DFT results

We ran PBEsol on Ni6PtPd in Cm and found that its density of states within about 0.4 eV of the Fermi energy is 1.490 states/eV per atom, its spin polarisation of the electronic states near the Fermi level is -57.05 % and its maximum local spin moment is 0.718 μ_B. We ran HSE06+D3(BJ) on rhombohedral AgBr₆CuIr in R3 (biaxial ε∥ = -2.4%, (0001) plane) and found that its magnetization M is 0.1 Bohr magnetons per atom. When orthorhombic O₁₁Sr₄Ti₄ in Amm2 is calculated with HSE06, the calculated Eg is 0.0 eV. When Mn3B4 in Immm (at 16 GPa) is calculated with PBEsol+DMFT, the calculated Eg is 0.0 eV. In experiments on Mn3B4 (Immm) at ambient pressure, the band gap is 0 eV (metallic, no gap). When trigonal Li₂SeTa₂Te₃ in P3m1 is calculated with r2SCAN, the harmonic average of the effective mass of holes over crystal directions is 0.731 m₀, the isotropic shear modulus μ (Hill approximation) is 39.45 GPa, the VRH Young's modulus is 96.91 GPa, the C11 is 130.6 GPa and the C12 is 31.39 GPa. When monoclinic KMn₃O₆ in C2/m is calculated with LDA+U, the magnetization M is 1.0 Bohr magnetons per atom. We ran N12 on hexagonal BaBrHSe in P6₃mc (remark: doubtful) and found that its average electron effective mass is 0.81 m₀. We ran SevenNet-l3i5 (machine-learned potential) on trigonal CrMoN₄V₂ in P3̄m1 (P3̄m1-type order, 9% pairs of dissimilar atoms) and found that its V/N is 9 Å3/atom. When hexagonal I₃Y in P6₃/m is calculated with PBEsol+U, the V/N is 41 Å3/atom. Measurements on I3Y (R-3) find a volume of 42.23 Å³/atom (293 K, diffraction). When orthorhombic GeHgLi₂S₂Se₂ in Fmm2 (biaxial ε∥ = +1%, (001) plane) is calculated with WC, the average electron effective mass is 0.17 m₀. We ran MACE-MPA-0 (machine-learned potential) on BaTiS4 in C2/c (+2% biaxial strain in the (100) plane) and found that its strain energy is 3.858 meV/atom and its mean in-plane stress σ∥ (positive = tensile) is 1.080 GPa. When La3Au2 in P4/mbm is calculated with LDA (VWN) (remark: doubtful: it includes the strain energy of another functional's geometry), the energy per atom referenced to the I4/mmm structure is -28.04 meV/atom. When FePtCu2 in I-4m2 is calculated with EAM (force field) (remark: without LO-TO splitting), the ω_max(Γ) is 271 1/cm. When monoclinic Li₂MgS₂Se₂Si in Pm (Pm-type order, 58% pairs of dissimilar atoms) is calculated with M06, the calculated Eg is 4.5 eV. We ran HSE06 on monoclinic RuTa₂ in C2/m (uniaxially strained by +2.4% along [100]) and found that its V/N is 17 Å3/atom. We ran HSE06+D3 on C4H10F4GeS2 in P21/c and found that its cell parameter a is 7.132 Å, its length of lattice vector b is 11.21 Å, its c is 11.99 Å, its ρ is 2.100 g/cm³, its avg. NN distance rNN is 1.319 Å and its angle between the a and c axes of the conventional cell is 116.7 degrees. When C4H10F4GeS2 (P21/c) is measured, a = 7.115, b = 11.182 Å (single crystal, 120 K, single-crystal X-ray diffraction, on the paper's own axes).